Computed values

1. cristobalite-type GeO₂ (space group P4₁2₁2), +1.6% biaxial strain in the (100) plane: r²SCAN me* 0.45 m_e
2. Sn2PtTe6 (space group P-3m1): LDA density of states within about 0.2 eV of the Fermi energy 0.422 states/eV per atom
3. monoclinic Ca₂Sn₄Se₃S₃ (space group P2/m): r²SCAN bulk modulus B 55 GPa
4. trigonal Ge₄SSe₆Te (space group P3m1): r²SCAN+SOC density of states within about 0.4 eV of the Fermi energy 0.275 states/eV per atom
5. orthorhombic TiNi₃ (space group Pmmn): HSE06 (remark: doubtful: it includes the strain energy of another functional's geometry) E_form -0.4 eV/atom [experimental value: TiNi3 (P63/mmc): formation enthalpy -140.3 kJ/mol]
6. Ca6SnSiO2 (space group P4/mmm), P4/mmm order with 33% unlike pairs: r²SCAN (remark: doubtful: the gap is so narrow that the bands may be crossed or inverted) theoretical VBM–CBM gap 0.1 eV
7. monoclinic Al₄InGaP₄As₂ (space group Cm), +1.5% uniaxial strain along [001]: GGA-PBEsol orientationally averaged effective hole mass (harmonic average) 0.245 m_e, strain energy per atom 1.668 meV per atom, uniaxial tensile stress (negative in compression) 1.656 GPa
8. rhombohedral Ni₂AuIn₄ (space group R3̄m): SevenNet-l3i5 (machine-learned potential) cell volume per atom 20 Å3/atom
9. Lu2C2N4O (space group C2/c): HSE06 minimum distance from N to its nearest neighbors 1.219 angstrom, maximum first-shell bond length around nitrogen 1.228 angstrom
10. Ta4OsFe3 (space group P4/mmm): AM05 net magnetic moment μ 0.4 μ_B/atom
11. CuCl2, sheet, -2.4% uniaxial strain in its plane, at right angles to a shortest lattice vector: HSE03 (remark: doubtful: this k-mesh is coarse for a metal) E_vac − E_CBM 5.6 eV
12. monoclinic C₄H₈N₂OS (space group P2₁/c): rVV10 softest optical mode frequency at q = 0 (negative if unstable) 32.03 cm-1
13. trigonal Hf₂TiW₃C₂ (space group P3m1): OFR2 cell volume per atom 15 Å3/atom
14. TiRhCoPb (space group F-43m): HSE06 (remark: not the ground state) G_VRH 52.66 GPa, polycrystalline Young's modulus (Hill) 142.6 GPa, elastic constant C11 201.8 GPa, elastic constant C12 142.9 GPa, elastic constant C44 77.60 GPa, largest local magnetic moment (spin contribution) 1.874 μB
15. tetragonal Cs₂MoBr₅I (space group I4mm): mBEEF (remark: doubtful: it includes the strain energy of another functional's geometry) E_form -1.4 eV/atom
16. C6H8O4 (space group P-1): r²SCAN+D3(BJ) a 3.736 angstrom, b 5.526 angstrom, c-axis length 8.257 angstrom, mass density 1.520 g/cm³, avg. NN distance rNN 1.142 angstrom [experimental value: a = 3.873, b = 5.655, c = 8.378 Å (single crystal, 112 K, single-crystal X-ray diffraction, on the paper's own axes)]
17. rhombohedral Sc₂Al₃BN₆ (space group R3), +2% biaxial strain in the (0001) plane: MACE-MPA-0 (machine-learned potential) cell volume per atom 11 Å3/atom
18. SiSe2 (space group Ibam), +0.75% uniaxial strain along [100]: rev-vdW-DF2 (remark: doubtful: it relaxed to a cell whose proportions differ from the given one's by over 8%) cell volume per atom 28 Å3/atom [experimental value: unstrained SiSe2 (Ibam): volume 28.28 Å³/atom (diffraction)]
19. In2Al5P3As4 (space group R3m), at 1 GPa: EV93 me* 0.38 m_e
20. rocksalt PuBi: GGA-PBEsol cell volume per atom 31 Å3/atom
21. orthorhombic Hf₂NbGa (space group Cmcm): HISS theoretical VBM–CBM gap 0.0 eV
22. monoclinic ZnCdHg₄S₂Se₄ (space group Cm), +3% biaxial strain in the (100) plane: vdW-DF2 strain energy per atom 8.806 meV per atom, average in-plane stress (tensile positive) 1.562 GPa
23. tetragonal MnIr₃Al₂ (space group P4/mmm): r²SCAN (remark: not the ground state) density of states within about 0.2 eV of the Fermi energy 0.242 states/eV per atom, spin polarisation near the Fermi level 54.48 %, largest local magnetic moment (spin contribution) 3.913 μB
24. TiCr6Ge6 (space group P6/mmm): PET-OMat-S (machine-learned potential) softest optical mode frequency at q = 0 (negative if unstable) 92.33 cm-1
25. orthorhombic Ta₃NbN₄ (space group Imm2), +0.5% biaxial strain in the (010) plane: PET-OMat-S (machine-learned potential) strain energy per atom 1.360 meV per atom, average in-plane stress (tensile positive) 3.841 GPa
26. tetragonal Mg₃PtAg₂ (space group P4/mmm): LDA (remark: doubtful: it includes the strain energy of another functional's geometry) E_form -0.4 eV/atom
27. tetragonal AuCu₂Li (space group I4̄m2): PET-MAD-S 1.6 (machine-learned potential) softest optical mode frequency at q = 0 (negative if unstable) 103.1 cm-1
28. HfRh2P2 (space group P-3m1): PET-OMat-S (machine-learned potential) softest optical mode frequency at q = 0 (negative if unstable) 113.9 cm-1
29. 1T-HfSe2 (space group P-3m1), +1.5% uniaxial strain along [0001]: r²SCAN+D3(BJ) cell volume per atom 25 Å3/atom
30. monoclinic AgCrP₂S₆ (space group P2/c), +2.4% uniaxial strain along [001]: rev-vdW-DF2 (remark: not the ground state) cell volume per atom 20 Å3/atom [experimental value: unstrained AgCrP2S6 (P2/c): volume 20.25 Å³/atom (293 K, diffraction)]
31. rhombohedral KRhSe₂ (space group R3̄m): GGA-PBEsol G_VRH 30.60 GPa, polycrystalline Young's modulus (Hill) 78.06 GPa, elastic constant C11 128.5 GPa, elastic constant C12 39.76 GPa, elastic constant C13 36.00 GPa
32. hexagonal Ba₅Ga₆ (space group P6̄m2): r²SCAN density of states within about 0.4 eV of the Fermi energy 0.569 states/eV per atom, G_VRH 19.13 GPa, polycrystalline Young's modulus (Hill) 47.39 GPa, elastic constant C11 57.59 GPa, elastic constant C12 10.40 GPa, elastic constant C13 20.24 GPa